{"compound": "Cu2InAlSe2S2", "space_group": "P1", "method": "derived from AMSET without the carriers' screening of phonons (r²SCAN's bands fitted to HSE06's, with spin-orbit coupling), and from the phonons' Boltzmann equation (r²SCAN+rVV10)", "peak figure of merit with electrons at 600 K for the lattice scaled from 300 K": 0.136}
{"compound": "Zn2SnO4", "space_group": "Pnma", "method": "HSE06", "calculated band gap [eV]": 2.91}
{"compound": "monoclinic SnV2O6", "space_group": "#12", "method": "r²SCAN+U", "shear modulus [GPa]": 109, "Young's modulus [GPa]": 281}
{"compound": "rhombohedral Ra3Y4O9", "space_group": "#155", "method": "HSE06", "calculated band gap [eV]": 4.38}
{"compound": "Ag2HgSnTeSe3", "space_group": "P1", "method": "r²SCANh", "formation energy [eV/atom]": -0.30}
{"compound": "orthorhombic CuGaSeS", "space_group": "#24", "method": "r2SCAN", "net magnetic moment [μB/atom]": 0.00}
{"compound": "tetragonal LaRh3P", "space_group": "#99", "method": "r2SCAN", "shear modulus [GPa]": 53, "Young's modulus [GPa]": 142}
{"compound": "hexagonal ZrNiIr", "space_group": "#194", "method": "r2SCAN", "net magnetic moment [μB/atom]": 0.00}
{"compound": "tetragonal AgAlSnSe4", "space_group": "#82", "method": "r2SCAN", "net magnetic moment [μB/atom]": 0.00}
{"compound": "NaBaFe4As4", "space_group": "Cmmm", "method": "r2SCAN", "net magnetic moment [μB/atom]": 0.00}
{"compound": "rhombohedral TmTa2Fe9", "space_group": "#166", "method": "r2SCAN", "ratio of the second-greatest to the greatest of the three principal plasma energies": 1, "share of sunlight that a flat surface absorbs [%]": 40, "transmittance of daylight through a film 10 nm thick [%]": 16.7, "plasmonic quality −ε1/ε2 at 555 nm": 0.07, "reflectance at 555 nm [%]": 59, "contrast of the reflectance between polarisations at 555 nm [points]": 1}
{"compound": "roterbärite (BiCuPdSe3)", "method": "r2SCAN", "calculated band gap [eV]": 0.48}
{"compound": "ternary skutterudite Ge3Ir2Se3", "space_group": "R-3", "method": "r²SCAN+rVV10", "shear modulus [GPa]": 78, "Young's modulus [GPa]": 194}
{"compound": "tetragonal Zn3BeS4", "space_group": "#121", "method": "HSE06", "formation energy [eV/atom]": -1.01}
{"compound": "monoclinic Bi2SiO5", "space_group": "#15", "method": "HSE06", "formation energy [eV/atom]": -1.82}
{"compound": "rhombohedral CaSbO3", "space_group": "#146", "method": "HSE06", "calculated band gap [eV]": 3.46}
{"compound": "delafossite AgInO2", "space_group": "#166", "expt.": "highest zone-centre phonon = 614 cm⁻¹ (3-layer polytype, powder, Raman)", "method": "r²SCANh", "remark": "without LO-TO splitting", "highest zone-center phonon frequency [cm-1]": 624}
{"compound": "orthorhombic Sr4PtCu3", "space_group": "#25", "method": "r2SCAN", "ratio of the second-greatest to the greatest of the three principal plasma energies": 0.75, "share of sunlight that a flat surface absorbs [%]": 44, "transmittance of daylight through a film 10 nm thick [%]": 42, "plasmonic quality −ε1/ε2 at 633 nm": 0.40, "reflectance at 633 nm [%]": 55, "contrast of the reflectance between polarisations at 633 nm [points]": 20}
{"compound": "trigonal NaSrLaF6 (01-11)", "space_group": "#143", "method": "r2SCAN", "surface energy [J/m2]": 0.65}
{"compound": "tetragonal LiAlTe2", "space_group": "#122", "method": "MPB, on r²SCAN with the gap of HSE06", "least pitch of two waveguides at 1550 nm [nm]": 1730}
{"compound": "trigonal Cd2TeS", "space_group": "#156", "method": "r²SCAN's bands fitted to HSE06's (with spin-orbit coupling)", "band gap of the bands used, in HSE06 with spin-orbit coupling [eV]": 0.60}
{"compound": "orthorhombic ZrSnTe4", "space_group": "#36", "method": "Boltzmann equation in r²SCAN+rVV10", "share of the lattice thermal conductivity that is tunnelling between modes at 300 K by the Boltzmann equation in r2SCAN [%]": 2.00, "ratio of the lattice thermal conductivity in r2SCAN with dispersion forces at 300 K in the best direction to that in the worst": 7.2, "lattice thermal conductivity in its worst direction at 300 K by the Boltzmann equation in r2SCAN [W/(m K)]": 0.83, "mean width of the phonons, as a share of their frequency, in r2SCAN with dispersion forces at 300 K [%]": 1.7}
{"compound": "orthorhombic Ba2LaO3", "space_group": "#71", "method": "r2SCAN", "bulk modulus [GPa]": 88}
{"compound": "triclinic Ag5Au4Zn2 (021)", "space_group": "#2", "method": "r2SCAN", "surface energy [J/m2]": 0.90}